{"formula": "NaMnTiO4", "sg": "Pnma", "xc": "PBE+U", "formation enthalpy [eV/atom]": -2.6}
{"formula": "Cs2HgSe", "sg": "Pm-3m", "xc": "PBEsol", "remark": "doubtful: the gap is so narrow that the bands may be inverted", "mh* (harmonic average over directions) [m_e]": 1.083}
{"formula": "fluorite TiO2", "xc": "PBE", "Voigt–Reuss–Hill shear modulus [GPa]": 83.53, "Hill Young's modulus EH [GPa]": 225.6, "C11 [GPa]": 595.1, "C12 [GPa]": 78.83, "C44 [GPa]": 29.71, "observed": "TiO2 (phase not stated): shear modulus 113 GPa (polycrystal, 298 K), Young's modulus 280 GPa (typical, dense ceramic)"}
{"formula": "Ti2WNiSi4", "sg": "Pm", "case": "under biaxial strain of -1% in the (100) plane", "xc": "PBEsol", "D(E) averaged from about 0.2 eV below to about 0.2 eV above EF [states/eV per atom]": 0.478, "energy relative to the unstrained structure [meV/atom]": 1.347, "⟨σ∥⟩ (tension positive) [GPa]": -1.643}
{"formula": "Mg3FeF8", "sg": "Cmmm", "case": "under +1.8% shear between [010] and [100]", "xc": "PBEsol", "largest on-site spin moment [Bohr magnetons]": 3.555, "energy relative to the unstrained structure [meV/atom]": 0.181, "shearing stress (τ) [GPa]": 0.322}
{"formula": "GeTi3O8", "sg": "P312", "case": "-3% uniaxial strain along [0001]", "xc": "PET-OMat-S+D3(BJ) (machine-learned potential)", "cell volume per atom [Å^3/atom]": 22}
{"formula": "Al3As2Sb", "sg": "P3m1", "xc": "PBE", "theoretical density [g/cm³]": 3.796, "average nearest-neighbor distance ⟨dNN⟩ [angstrom]": 2.516, "unit-cell edge length a [angstrom]": 4.171, "c lattice constant [angstrom]": 10.24, "average Al-site bond length (4 nearest neighbors) [angstrom]": 2.558}
{"formula": "B2AlSb3", "sg": "Imm2", "xc": "PBEsol", "remark": "without LO-TO splitting", "maximum zone-center phonon frequency (no LO-TO splitting) [cm⁻¹]": 567}
{"formula": "Si8C5Ge3", "sg": "Cm", "case": "uniaxially strained by +2.4% along [001], zero transverse strain", "xc": "r2SCAN", "average nearest-neighbor distance ⟨dNN⟩ [angstrom]": 1.999, "minimum distance from Ge to its nearest neighbors [angstrom]": 2.266, "longest Ge bond length in the first coordination shell [angstrom]": 2.366}
{"formula": "wurtzite AlN", "sg": "P63mc", "xc": "PBEsol", "remark": "without LO-TO splitting", "maximum zone-center phonon frequency (no LO-TO splitting) [cm⁻¹]": 715, "observed": "AlN (F-43m): highest zone-centre phonon 646 cm⁻¹ (film, infrared spectroscopic ellipsometry)"}
{"formula": "La2FeTiS6", "sg": "Fm-3m", "xc": "LDA", "remark": "doubtful: it includes the strain energy of another functional's geometry", "formation enthalpy [eV/atom]": -1.6}
{"formula": "rock-salt YSb", "sg": "Fm-3m", "xc": "MACE-MPA-0 (machine-learned potential)", "longitudinal sound speed in the polycrystalline material [km/s]": 4.261, "vt (polycrystal) [km/s]": 2.467, "Debye temperature derived from elastic moduli [K]": 262.2}
{"formula": "Ge2Bi2Te5", "sg": "Cm", "case": "under uniaxial strain of +2.25% in the [100] direction", "xc": "r2SCAN", "unit-cell edge length a [angstrom]": 14.08, "unit-cell parameter b [angstrom]": 6.168, "c lattice constant [angstrom]": 9.821, "theoretical density [g/cm³]": 6.535, "average nearest-neighbor distance ⟨dNN⟩ [angstrom]": 2.853, "minimum distance from Bi to its nearest neighbors [angstrom]": 2.931, "observed": "unstrained Ge2Bi2Te5 (trigonal, P-3m1): density 7.244 g/cm³ (from X-ray cell)"}
{"formula": "BaPbTi2O6", "sg": "Pm", "xc": "PBEsol", "cell volume per atom [Å^3/atom]": 13}
{"formula": "Be2ZnBr6", "sg": "C222", "xc": "PBEsol", "remark": "doubtful", "mh* (harmonic average over directions) [m_e]": 2.316}
{"formula": "Pb3ZrHf2O9", "sg": "P4mm", "xc": "r2SCAN", "remark": "doubtful: it includes the strain energy of another functional's geometry", "formation enthalpy [eV/atom]": -2.8}
{"formula": "SnSeS", "sg": "P1", "xc": "PET-OMat-S+D3(BJ) (machine-learned potential)", "cell volume per atom [Å^3/atom]": 24}
{"formula": "Si5C3", "sg": "Pm", "case": "at p = 12 GPa", "xc": "r2SCAN", "unit-cell edge length a [angstrom]": 4.879, "unit-cell parameter b [angstrom]": 2.692, "c lattice constant [angstrom]": 6.771, "theoretical density [g/cm³]": 3.379, "average nearest-neighbor distance ⟨dNN⟩ [angstrom]": 1.817, "minimum distance from Si to its nearest neighbors [angstrom]": 1.813}
{"formula": "WMoO6", "sg": "Amm2", "case": "+1.5% uniaxial strain along [010]", "xc": "LDA", "energy relative to the unstrained structure [meV/atom]": 1.369, "uniaxial stress (+ tensile, − compressive) [GPa]": 2.140}
{"formula": "MgMn2O4", "sg": "I4_1/a", "xc": "LAK", "remark": "not the ground state", "largest on-site spin moment [Bohr magnetons]": 3.743}
{"formula": "SrCaCr2F10", "sg": "I4/mmm", "xc": "r2SCAN", "theoretical Eg sampled on the k-grid (possibly larger than the full-zone gap, set to 0 when less than 0.1 eV) [eV]": 0.87}
{"formula": "Rb2PdF6", "sg": "Fm-3m", "case": "(001)-plane biaxial strain: -3%, cell clamped out of plane", "xc": "rev-vdW-DF2", "energy relative to the unstrained structure [meV/atom]": 4.651, "⟨σ∥⟩ (tension positive) [GPa]": -1.588}
{"formula": "Ni3Ag3Sn2", "sg": "Pmm2", "xc": "PBEsol", "unit-cell edge length a [angstrom]": 4.433, "unit-cell parameter b [angstrom]": 5.670, "c lattice constant [angstrom]": 4.850, "theoretical density [g/cm³]": 10.04, "average nearest-neighbor distance ⟨dNN⟩ [angstrom]": 2.706}
{"formula": "SnO2", "sg": "C2/c", "xc": "PBEsol", "formation enthalpy [eV/atom]": -1.4, "observed": "SnO2 (P42/mnm): formation enthalpy -1.995 eV/atom (298 K)"}
{"formula": "CuAlTe2", "sg": "I-42d", "xc": "PBE", "cell volume per atom [Å^3/atom]": 29}
{"formula": "LaAlSc2O6", "sg": "R32", "case": "constrained to the LaSbSc2O6 lattice", "xc": "PBEsol", "theoretical band gap [eV]": 2.8}
{"formula": "InAu3S2", "sg": "Pmma", "xc": "PBEsol", "formation enthalpy [eV/atom]": 0.0}
{"formula": "GeSi5", "sg": "P3m1", "xc": "GFN1-xTB (tight binding)", "C44 [GPa]": 39.38, "Hill-averaged Poisson ratio": 0.273, "empirically predicted hardness HV [GPa]": 6.711, "longitudinal sound speed in the polycrystalline material [km/s]": 7.341, "vt (polycrystal) [km/s]": 4.102, "Debye temperature derived from elastic moduli [K]": 482.8}
{"formula": "Al7CCl12", "sg": "R-3", "xc": "PBE+D3(BJ)", "remark": "doubtful", "D(E) averaged from about 0.4 eV below to about 0.4 eV above EF [states/eV per atom]": 0.182}
{"formula": "CsYCdSe3", "sg": "Cmcm", "xc": "PBEsol", "effective mass of electrons [m_e]": 0.24}
{"formula": "Pb3HfNb2O9", "sg": "Cmmm", "case": "(001)-plane biaxial strain: +2.4%, cell clamped out of plane", "xc": "PBE", "remark": "doubtful", "energy relative to the unstrained structure [meV/atom]": 18.95}
{"formula": "Hf2Ti5IrSi8", "sg": "Pm", "case": "+3.6% biaxial strain in the (010) plane, other dimensions held", "xc": "r2SCAN", "theoretical band gap [eV]": 0.0}